formula & symmetry & system & theory & remark & result & observed \\
\hline
ZrSn2GeO8 & I-4 & - & rigid-ion Morse (force field) & - & volume 11.0 Å³/atom & - \\
HfSiO4 & Cmmm & neutral Si vacancy, 24-atom cell & DFT-PBE & - & net spin moment of the cell 3.971 μB; largest spin moment on one atom 0.464 μB & - \\
Cd3ZnS2Se2 & P3m1 & Ag substituting for Zn, 1 in 4 & DFT-r2SCAN & - & lattice constant a 4.150 Å; lattice constant c 13.82 Å; mean distance from the doped site to its 4 nearest neighbours 2.599 Å; change in volume per atom 0.602 % & - \\
CaF$_{2}$ (calcium difluoride) & Pnma & Bi at the Ca position, 1 in 8 & DFT-PBE & - & net spin moment of the cell 1 μB; largest spin moment on one atom 0.455 μB & - \\
rutile SnO2 & P42/mnm & (100) surface, 4.8 Å film & HSE06@PBE & - & ionization energy 9.37 eV & SnO2 (rutile, P42/mnm): ionisation energy = 8.5 eV \\
RuPt2NiAl4 & Pmmm & - & DFT-PBEsol & - & density of states within about 0.4 eV of the Fermi level 0.359 states/eV per atom; shear modulus (Hill average) 64.87 GPa; Young's modulus (Hill average) 175.7 GPa; Poisson's ratio (Hill average) 0.354; longitudinal speed of sound in a polycrystal 5.293 km/s; transverse speed of sound in a polycrystal 2.516 km/s & - \\
(1 1 0) Li$_{2}$PdGa surface & F$\bar{4}$3m & 12.8 Å film & DFT-PBEsol & - & density of states within about 0.2 eV of the Fermi level 0.432 states/eV per atom & - \\
ScSbSeTe2 & R3m & sheet, 3 layers & PBE+D3(BJ) & - & cleavage energy 0.82 J/m2 & - \\
ordered MgScIn$_{0.5}$Ga$_{0.5}$C$_{2}$ & I$\bar{4}$2m & - & DFT-PBEsol & - & hole mass (harmonic mean over directions) 4.378 m_e; highest zone-centre vibration of the computed cell 547.6 cm⁻¹ & - \\
(11$\bar{2}$0) wurtzite Si$_{0.5}$Ge$_{0.5}$ surface & P6$_{3}$mc & 3.9 Å film, hydrogen-capped & RPBE & - & ionization energy 5.45 eV & - \\
KAlMo$_{2}$O$_{8}$ (potassium aluminium molybdate) & P$\bar{3}$m1 & (10$\bar{1}$0)-oriented surface, 9.7 Å film & DFT-PBEsol & - & electron affinity 5.76 eV & - \\
ordered In$_{0.25}$Ga$_{0.75}$Se & P3m1 & neutral vacancy on the Ga sublattice (site 1 of 3), 32-atom cell, from the pure elements & MACE-MPA-0+D3(BJ) (machine-learned potential) & - & formation energy 2.43 eV & - \\
(1 1 0) zinc-blende tin monocarbide surface & - & 7.1 Å film, hydrogen-capped & PBE0@PBE & - & calculated smallest direct gap 3.637 eV & - \\
HfSnS$_{4}$ & P2/m & free-standing 2D crystal, 1 layer & PBE+D3(BJ) & - & cleavage energy 0.35 J/m2 & - \\
WTaS$_{4}$ & P$\bar{3}$m1 & neutral vacancy on the Ta sublattice, 48-atom cell, from the pure elements & DFT (LDA) & doubtful: it includes the strain energy of another functional's geometry & formation energy 5.77 eV & - \\
ordered Ge$_{0.5}$Sn$_{0.5}$O$_{2}$ & P2$_{1}$/c & - & DFT-r2SCAN & - & volume 10.6 Å³/atom & - \\
WIrO$_{4}$ & Cmmm & - & SevenNet-l3i5 (machine-learned potential) & - & lowest optical phonon at the zone centre (negative if imaginary) 107.7 cm⁻¹ & - \\
YPtSn & F$\bar{4}$3m & - & DFT-PBEsol & - & density of states within about 0.4 eV of the Fermi level 0.925 states/eV per atom; shear modulus (Hill average) 32.72 GPa; Young's modulus (Hill average) 88.89 GPa; elastic constant C11 167.9 GPa; elastic constant C12 72.78 GPa; elastic constant C44 25.37 GPa & - \\
ilmenite-type lithium metaniobate & R$\bar{3}$ & - & SevenNet-l3i5 (machine-learned potential) & - & volume 11.7 Å³/atom & volume = 11.26 Å³/atom (diffraction) \\
MgZn$_{2}$O$_{3}$ & P6$_{3}$mc & neutral vacancy on the Zn sublattice (site 1 of 2), 48-atom cell, from the pure elements & PET-OMat-S+D3(BJ) (machine-learned potential) & - & formation energy 5.40 eV & - \\
In3AlAs4 & Pmm2 & neutral Al-on-In antisite (site 1 of 2), 32-atom cell, from the pure elements & PET-OMat-S (machine-learned potential) & - & formation energy -0.42 eV & - \\
Pd & Fm-3m & - & PW91 & - & density of states within about 0.2 eV of the Fermi level 2.006 states/eV per atom; mean Fermi velocity 3.103 10⁵ m/s & - \\
YScInN3 & Imm2 & neutral Sc vacancy, 30-atom cell & DFT-r2SCAN & - & mean outward shift of the defect site's first shell of neighbours 0.225 Å; largest shift of a host atom 0.262 Å & - \\
C (carbon) & - & P substitutional in a sheet, 1 in 32 & DFT-PBE & - & electron affinity 4.21 eV & - \\
(0 1 0) LiSrSb surface & Pnma & 7.1 Å film & PBE0@PBE & - & electron affinity 1.63 eV & - \\
SnSiO4 & Cmmm & (010) surface, 9.7 Å film & PBE0@PBE & - & calculated smallest direct gap 3.868 eV & - \\
(1 0 0) ordered Cd$_{0.5}$Hg$_{0.5}$S surface & Pmn2$_{1}$ & 8.5 Å film & DFT-r2SCAN & - & mean distance to the nearest neighbour 2.492 Å; distance between the film's outermost nuclei 6.609 Å; shortest distance between two atoms 2.453 Å & - \\
monoclinic indium(II) selenide & - & free-standing 2D crystal, 3 layers & HSE06@PBE & - & electron affinity 3.86 eV & InSe (layered, R3m): electron affinity = 4.45 eV (few layers) \\
WMo3S8 & Cm & sheet, 1 layer & DFT-PBE & - & calculated band gap 1.80 eV & - \\
BAs & P3m1 & sheet, 3 layers & HSE06@PBE & - & calculated band gap 1.01 eV & bulk BAs (zincblende, F-43m): band gap = 1.83 eV (single crystal, UV-Vis transmission) \\
(0 1 0) C54 titanium disilicide surface & - & 8.3 Å film & DFT-PBEsol & doubtful: it includes the strain energy of another functional's geometry & surface energy 2.13 J/m2 & - \\
Ca$_{3}$In$_{2}$As$_{4}$ & Pnnm & - & DFT-PBEsol & - & volume 25.1 Å³/atom & - \\